formula  symmetry  system  functional  average volume per atom [Å^3/atom]  observed
SnMgO2  P4mm, no. 99  at a pressure of 2 GPa  RPBE+D3  16.0  -
LuGa2AlO6  Cm, no. 8  -  GGA-PBE  11.7  -
rock-salt lutetium(III) nitride  -  -  GGA-PBEsol  13.0  volume = 13.53 Å³/atom (diffraction)
Cd2STe  P3m1  -  r²SCAN  30.2  -
AlSc4InN6  C2/m, no. 12  -  r²SCAN  11.2  -
Ge3Si3N8  R-3m, no. 166  -  PET-OMAD-S (machine-learned potential)  9.1  -
PbGe7  Pmm2, no. 25  -  r²SCAN  24.9  -
LaFe2Si2  I4/mmm, no. 139  -  GGA-PBE  16.3  -